DFT results

According to DFT-r2SCAN, diamond cubic Sn has a volume of 35 Å³ per atom. In experiments on it, the volume is 34.19 Å³/atom (diffraction).
According to rev-vdW-DF2, Re2O4Cl5 [P1] (-0.75% biaxial strain in the (001) plane) has a volume of 22 Å³ per atom. In experiments on unstrained Re2O4Cl5 (P1), the volume is 22.82 Å³/atom (diffraction).
According to DFT-r2SCAN, Ni6Si2Ge [No. 174] (15 GPa) has a volume of 10 Å³ per atom.
According to DFT (LDA), Ge2SiN4 [No. 122] ((100) in-plane biaxial strain of -2.25%) has a volume of 10 Å³ per atom.
At the SCAN level, ordered MgS0.5Se0.5 [No. 160] shows a volume of 24 Å³ per atom.
According to PET-OMAD-S (machine-learned potential), HfTi2Si3 [Cmmm] has a volume of 15 Å³ per atom.
According to GFN1-xTB (tight binding), In2PAs [Pm] (Pm order with 44% unlike pairs) has a volume of 27 Å³ per atom.
At the DFT-PBEsol level, Sn2CSe6 [No. 21] (3 GPa) shows a volume of 30 Å³ per atom.
According to PET-OMat-S (machine-learned potential), In3GaPSb2As [Pmm2] has a volume of 31 Å³ per atom.
According to DFT-PBE, InSn [No. 67] (1.5 GPa) has a volume of 27 Å³ per atom.
At the SevenNet-0 (machine-learned potential) level, NbGeSb [No. 129] (uniaxial strain ∥ [110]: +1.5%) shows a volume of 20 Å³ per atom.
According to WC, B1 SrS (uniaxial strain ∥ [001]: +1%) has a volume of 27 Å³ per atom. In the lab, unstrained SrS (Fm-3m) shows a volume of 27.14 Å³/atom (diffraction).
At the DFT-r2SCAN level, Ga2PSb [R3m] shows a volume of 24 Å³ per atom.
According to PET-OMat-S (machine-learned potential), ordered BaZr0.5Ti0.5O3 [No. 123] has a volume of 14 Å³ per atom.
According to PET-MAD-S 1.6 (machine-learned potential), Ti3VC2N2 [No. 160] ((0001) in-plane biaxial strain of -1.5%) has a volume of 9 Å³ per atom.
At the DFT-r2SCAN level, TiPtSiGe [No. 26] ((001) in-plane biaxial strain of +1.5%) shows a volume of 16 Å³ per atom.